crystal & space group & case & theory & remark & result & observed \\
\hline
TaNbN2 (tantalum niobium nitride) & C2/m & at 1.5 GPa & r2SCAN meta-GGA & - & volume 10.8 Å³/atom & - \\
Au2Cl3 (gold chloride) & R-3c & - & GGA-PBEsol & - & density of states within about 0.2 eV of the Fermi level 0.856 states/eV per atom & - \\
Hf3Zr3N4O6 & Cm & +1.5% shear strain between [001] and [100] & r2SCAN meta-GGA & - & mean electron effective mass 1.17 m_e & - \\
TiCrN2 (titanium chromium nitride) & P2/m & - & GGA-PBEsol & - & shortest distance from Ti to its first shell of neighbours 2.015 Å; longest distance from Ti to its first shell of neighbours 2.146 Å & - \\
WMo3Se2Te6 & Imm2 & +2.25% shear strain between [001] and [100] & PBE0 & doubtful: the k-points may have missed a band edge, or a crossing of bands & calculated band gap 1.70 eV & - \\
Ga3AlO6 (gallium aluminum oxide) & Cm & -0.5% biaxial strain in the (010) plane & revPBE & - & calculated band gap 2.74 eV & Al0.5Ga1.5O3 (alloy, monoclinic beta, C2/m): band gap = 5.15 eV (film, XPS energy loss onset) \\
Ti2Pt2GeSi & Pmn21 & - & DFT-LDA & doubtful: it includes the strain energy of another functional's geometry & formation energy -0.95 eV/atom & - \\
Mg2GeSiO6 & R3 & - & GGA-PBE & - & lattice constant a 4.901 Å; lattice constant c 13.77 Å; density 4.266 g/cm³; mean distance to the nearest neighbour 1.867 Å; shortest distance from O to its first shell of neighbours 1.788 Å; longest distance from O to its first shell of neighbours 2.214 Å & - \\
PtCoNi2Ge2Si2 & Pm & - & PET-OMat-S (machine-learned potential) & - & bulk modulus 156 GPa & - \\
ZnHgTe2 (zinc mercury telluride) & R3m & +2% biaxial strain in the (0001) plane & GGA-PBE & - & volume 33.7 Å³/atom & - \\
Al3B5N8 & Pm & at 1 GPa & PBE+D3(BJ) & - & mean electron effective mass 1.18 m_e & - \\
Ba3ZrTi2O9 (barium zirconium titanium oxide) & Amm2 & +3% biaxial strain in the (100) plane, other dimensions held & WC & - & calculated band gap 2.80 eV & - \\